DFT results

r²SCAN+rVV10 predicts that Cd2AsI (space group I-42d) has a bulk modulus K of 35 GPa.
r²SCAN+rVV10 predicts that Cu2VTe2 (space group R-3m) has a bulk modulus K of 75 GPa.
r²SCAN predicts that orthorhombic SrTi₂SnO₆ (space group No. 38) has a bulk modulus K of 79 GPa.
When ZnSnSb2 (I-42d) is measured, the bulk modulus is 52.6 GPa (polycrystal, from pulse-echo speeds of sound extrapolated to zero porosity). r²SCAN predicts that ZnSnSb2 (space group R32) has a bulk modulus K of 35 GPa.
r²SCAN+U predicts that tetragonal TlCuO (space group No. 119) has a bulk modulus K of 29 GPa.
r²SCAN gives cubic Cu₃Ag₆Zn₂Si₂ (space group No. 217) a bulk modulus K of 101 GPa.
r²SCAN+U predicts that orthorhombic LiMgVO₄ (space group No. 74) has a bulk modulus K of 125 GPa.
r²SCAN+rVV10 gives monoclinic Sb₄O₄BrF₃ (space group No. 11) a bulk modulus K of 27 GPa.
r²SCAN+rVV10 predicts that trigonal BaSn₂TeSe₂ (space group No. 164) has a bulk modulus K of 47 GPa.
r²SCAN gives rhombohedral ScGaO₃ (space group No. 161) a bulk modulus K of 194 GPa.
r²SCAN gives GaZr7N8 (space group Fm-3m) a bulk modulus K of 250 GPa.
r²SCAN gives rhombohedral Ca₂Ti₃N₅ (space group No. 166) a bulk modulus K of 210 GPa.